Simulation summary

We ran r2SCAN meta-GGA on trigonal Pd2Te3 (P-3m1) and found that its formation energy per atom is -0.34 eV atom⁻¹.

When a neutral V_Cl center in tetragonal Sr2CuO2Cl2 (I4/mmm) (35-atom cell, from the pure elements) is calculated with r2SCAN meta-GGA, the E_form is 3.21 eV.

When Ag substituting for Ni (site 5 of 5) in Co2Pd7Ni5 (P3m1) (20% Ag) is calculated with HSE06 hybrid DFT (remark: doubtful: the cell isn't fully relaxed), the near-Fermi-level density of states (DOS, window half-width ≈ 0.4 eV) is 0.437 states/eV per atom, the spin polarisation in the vicinity of the Fermi level is -42.81 %, the total magnetization of the cell is 10.99 μB and the maximum local spin moment is 2.443 μB.

When a neutral Te vacancy (next to 1 Ca, 3 Pb and 2 Sr) in SrCaPb2Te4 (P2/m) (32-atom cell, from the pure elements) is calculated with PET-MAD-S 1.6 (machine-learned potential), the E_form is 3.27 eV.

When hexagonal V2RhC (P63/mmc) is calculated with r2SCAN meta-GGA, the average volume per atom is 11.4 A^3/atom.

We ran HSE06 hybrid DFT on a neutral V_Ba center (12-fold site) in tetragonal Ba2SrMg (P4mm) (32-atom cell) and found that its near-Fermi-level density of states (DOS, window half-width ≈ 0.4 eV) is 1.127 states/eV per atom.

When the (010) surface of HfTi2VO8 (Immm) (9.8 Å film) is calculated with GGA-PBEsol, the γ_surf is 0.58 J/m2.

When a neutral Pd-on-Mg antisite in MgPd4In3 (I4/mmm) (32-atom cell) is calculated with HSE06 hybrid DFT, the near-Fermi-level density of states (DOS, window half-width ≈ 0.4 eV) is 0.290 states/eV per atom.

We ran HSE06 hybrid DFT on a H_O center in scheelite-type YVO4 (12.5% H) and found that its lattice constant a is 5.051 angstrom, its c is 11.12 angstrom, its d_avg (doped site to nearest atom) is 1.744 angstrom and its relative variation of the volume per atom is 0.525 %.

When a neutral Ar_i center in tetragonal Ba2Mg4Sn3Sb (P-4m2) (30-atom cell, from the pure elements) is calculated with BEEF-vdW (remark: doubtful: it includes the strain energy of another functional's geometry), the E_form is 3.92 eV.

We ran GGA-PBEsol on a neutral V_Ni center (site 2 of 3) in rhombohedral Ba6Ni5O15 (R32) (26-atom cell) and found that its total magnetization of the cell is 2 μB and its maximum local spin moment is 0.249 μB.

When a Ru_Rh center in tetragonal YRh4Ge2 (P42/mnm) (1 in 16) is calculated with HSE06 hybrid DFT, the near-Fermi-level density of states (DOS, window half-width ≈ 0.4 eV) is 0.421 states/eV per atom.

We ran vdW-DF3-opt2 on the (100) tetragonal Zr2AgAl2 surface (P4/mbm) (16.6 Å film) and found that its theoretical electronic band gap is 0.00 eV.

We ran GGA-PBEsol on a neutral Rh_Sn center (site 1 of 3) in tetragonal Ba2RhIr3Sn4 (P-4m2) (30-atom cell) and found that its near-Fermi-level density of states (DOS, window half-width ≈ 0.4 eV) is 0.653 states/eV per atom.

We ran r2SCAN meta-GGA on tetragonal WNi4 (I4/m) and found that its formation energy per atom is -0.06 eV atom⁻¹.

When chalcopyrite CdGeP2 (I-42d) is calculated with DD-RSH-CAM, the theoretical widest DOS gap near the Fermi level E_F is 1.535 eV and the theoretical electronic gap between occupied and empty levels is 1.535 eV. In the lab, CdGeP2 (I-42d) shows a band gap of 1.8 eV.